{"formula": "Ti2Pt2Ni2InAl", "sg": "P-4m2", "case": "at 6 GPa", "xc": "DFT-r2SCAN", "atomic volume [A^3/atom]": 14.2}
{"formula": "Mg3HgTe4", "sg": "P-43m", "case": "at 2 GPa", "xc": "DFT-PBEsol", "atomic volume [A^3/atom]": 32.0}
{"formula": "cubic HfNb", "sg": "Fd-3m", "xc": "DFT-HSE06", "atomic volume [A^3/atom]": 20.1}
{"formula": "hexagonal TiNiP", "sg": "P63/mmc", "xc": "DFT-PBEsol", "atomic volume [A^3/atom]": 12.8}
{"formula": "NSe2O", "sg": "P-1", "case": "at 2 GPa", "xc": "r2SCAN+D3(BJ)", "atomic volume [A^3/atom]": 17.5}
{"formula": "orthorhombic V2CuS4", "sg": "Imm2", "case": "at a pressure of 10 GPa", "xc": "r2SCAN+D3(BJ)-ATM", "atomic volume [A^3/atom]": 14.8}
{"formula": "Pb2MgSe2Te", "sg": "Immm", "xc": "SevenNet-0 (machine-learned potential)", "atomic volume [A^3/atom]": 28.4}
{"formula": "orthorhombic CsHg2GaSe4", "sg": "I222", "xc": "DFT-r2SCAN", "atomic volume [A^3/atom]": 33.0}
{"formula": "zinc-blende CdS", "sg": "F-43m", "case": "ε_[111] = +0.8%, uniaxial", "xc": "Stillinger-Weber (force field)", "atomic volume [A^3/atom]": 25.0, "measured": "unstrained CdS (F-43m): volume = 24.81 Å³/atom (diffraction)"}
{"formula": "orthorhombic Nb5V", "sg": "Cmmm", "xc": "HSE12+SOC", "remark": "doubtful: it relaxed to a cell whose proportions differ from the given one's by over 8%", "atomic volume [A^3/atom]": 17.1}
{"formula": "trigonal TiW2CN2", "sg": "P3m1", "xc": "DFT-HSE06", "atomic volume [A^3/atom]": 10.0}
{"formula": "rhombohedral Ta2WB6", "sg": "R-3m", "xc": "r2SCAN+rVV10", "atomic volume [A^3/atom]": 9.0}
{"formula": "hexagonal ZnAlB4", "sg": "P6/mmm", "xc": "MACE-MPA-0 (machine-learned potential)", "atomic volume [A^3/atom]": 8.7}
{"formula": "triclinic AuBr3", "sg": "P-1", "case": "at a pressure of 1.5 GPa", "xc": "rVV10", "atomic volume [A^3/atom]": 28.3, "measured": "AuBr3 (P21/c) at ambient pressure: volume = 30.66 Å³/atom (diffraction)"}
{"formula": "rhombohedral Zr2GaC", "sg": "R3m", "xc": "N12", "atomic volume [A^3/atom]": 16.4}
{"formula": "L10 ZnPt", "xc": "HSE12", "atomic volume [A^3/atom]": 14.2, "measured": "volume = 14.40 Å³/atom (diffraction)"}